SrCd2P2 (P-3m1) by r2SCAN => calculated E_gap 1.22 eV; vs measured: band gap 1.29 eV (a direct gap, at 298 K, by photoluminescence, on a powder)
In2IBr (No. 51) by DD-RSH-CAM with spin-orbit coupling => calculated E_gap 1.53 eV
Tl3TaO4 (No. 176) by DD-r²SCANH with spin-orbit coupling => calculated E_gap 3.02 eV
PbLuInS4 (No. 62) by DD-r²SCANH with spin-orbit coupling => calculated E_gap 2.19 eV
MgSn3Te4 (No. 221) by r2SCAN => calculated E_gap 0.00 eV
sodium magnesium fluoride (No. 161) by DD-r²SCANH => calculated E_gap 13.54 eV
Cs2PdCl6 (P-3m1) by HSE06 => calculated E_gap 2.59 eV
In2Sn2Te5 (No. 164) by r2SCAN => calculated E_gap 0.00 eV